Simulation summary

At the r2SCAN level, zincblende Sn0.5Ge0.5 (biaxial ε_∥ = +0.8%, (001) plane) shows a volume of 29.0 Å³/atom. According to vdW-DF-C09, hexagonal AgCuAl2 (space group P-6m2) has a volume of 15.0 Å³/atom. At the vdW-DF level, 3R-copper aluminum oxide (P = 12 GPa) shows a volume of 9.9 Å³/atom. When CuAlO2 (R-3m) at ambient pressure is measured, the volume is 10.04 Å³/atom (diffraction). According to PBEsol, half-Heusler lithium zinc nitride (biaxial ε_∥ = +1.5%, (111) plane) has a volume of 9.8 Å³/atom. When unstrained LiZnN (F-43m) is measured, the volume is 9.67 Å³/atom (diffraction). At the PBEsol level, AlBAs2 (space group R3m) shows a volume of 18.2 Å³/atom. According to GFN1-xTB (tight binding), gallium phosphide (GaP) has a volume of 22.5 Å³/atom. Measurements on it find a volume of 20.24 Å³/atom (diffraction). At the PBEsol level, Ti2Li (space group I4/mmm) shows a volume of 17.7 Å³/atom. At the PBEsol level, iridium (Ir) (biaxial ε_∥ = +1.5%, (001) plane) shows a volume of 14.3 Å³/atom. In experiments on unstrained Ir (Fm-3m), the volume is 14.15 Å³/atom (diffraction). At the PET-OMat-S+D3(BJ) (machine-learned potential) level, cubic cesium potassium antimonide (P = 3 GPa) shows a volume of 33.9 Å³/atom. According to PBE, tetragonal dinickel silicide (Ni2Si) (space group I4/mmm) has a volume of 12.5 Å³/atom. As measured, Ni2Si (P63/mmc) has a volume of 10.51 Å³/atom (diffraction). At the rev-vdW-DF2 level, AlB2-type NbB2 (space group P6/mmm) (-0.5% uniaxial strain along [0001]) shows a volume of 9.3 Å³/atom. At the PBEsol level, tetragonal Na2IF (space group P4/mmm) shows a volume of 25.3 Å³/atom. According to PBE+U, PtCoO2 (space group R-3m) (+1.5% biaxial strain in the (0001) plane) has a volume of 10.7 Å³/atom. At the PBEsol level, TaV2 Laves phase (space group Fd-3m) (P = 6 GPa) shows a volume of 14.2 Å³/atom. When TaV2 (Fd-3m) at ambient pressure is measured, the volume is 15.29 Å³/atom (diffraction). At the PBEsol level, tetragonal Cd3STe2 (space group I-4m2) shows a volume of 30.8 Å³/atom. According to r2SCAN, fcc calcium (P = 2 GPa) has a volume of 39.2 Å³/atom. As measured, Ca (Fm-3m) at ambient pressure has a volume of 43.93 Å³/atom (298 K, diffraction). At the PBE level, L12 Pt3Ag (space group Pm-3m) shows a volume of 15.9 Å³/atom. In experiments on it, the volume is 14.83 Å³/atom (diffraction). At the Stillinger-Weber (force field) level, cadmium telluride (CdTe) (+3% strain applied along the [001] axis) shows a volume of 34.8 Å³/atom. In experiments on unstrained CdTe (F-43m), the volume is 34.01 Å³/atom (diffraction). According to r2SCAN+rVV10, GaB2N2P (space group I-4m2) has a volume of 9.6 Å³/atom. At the LDA level, indium phosphide (InP) (P = 2 GPa) shows a volume of 24.2 Å³/atom. Experiment gives InP (F-43m) at ambient pressure a volume of 25.03 Å³/atom (diffraction). At the PBEsol level, trigonal TaAl (space group P-3m1) shows a volume of 16.9 Å³/atom. At the CHGNet 0.3.0 (machine-learned potential) level, tetragonal silver perrhenate (AgReO4) (space group I4_1/a) (remark: doubtful: it relaxed to a cell whose proportions differ from the given one's by over 8%) shows a volume of 15.7 Å³/atom. Experimentally, it has a volume of 14.18 Å³/atom (297 K, diffraction). According to PBEsol+D3(BJ), cubic ordered Mg0.75Zn0.25O (space group Pm-3m) (biaxial ε_∥ = -1%, (001) plane) has a volume of 9.2 Å³/atom. At the PBEsol level, rhodium (Rh) shows a volume of 13.5 Å³/atom. In experiments on Rh (Fm-3m), the volume is 13.75 Å³/atom (diffraction). According to MACE-MPA-0 (machine-learned potential), AuCd-type MoIr has a volume of 14.9 Å³/atom. In experiments on it, the volume is 14.64 Å³/atom (diffraction). At the PBE level, tetragonal LaAl4 (space group I4/mmm) shows a volume of 21.3 Å³/atom. At the PBE level, fluorite-type PtGa2 shows a volume of 18.1 Å³/atom. In experiments on PtGa2 (Fm-3m), the volume is 17.21 Å³/atom (diffraction). At the r2SCAN level, B2 YCu shows a volume of 20.8 Å³/atom. At the revPBE+D3(BJ) level, β-cristobalite silica (space group I-42d) shows a volume of 14.1 Å³/atom. In the lab, SiO2 (P3221) shows a volume of 12.56 Å³/atom (298 K, diffraction). According to PET-MAD-S 1.6+D3(BJ) (machine-learned potential), ScAlN2 (space group P3m1) has a volume of 12.3 Å³/atom. According to rSCAN, cubic lithium arsenide (Li3As) (space group Fm-3m) has a volume of 14.4 Å³/atom. In the lab, Li3As (P63/mmc) shows a volume of 16.27 Å³/atom (diffraction). According to PBEsol, B32 LiGa has a volume of 14.5 Å³/atom. Experiment gives LiGa (Fd-3m) a volume of 14.54 Å³/atom (diffraction).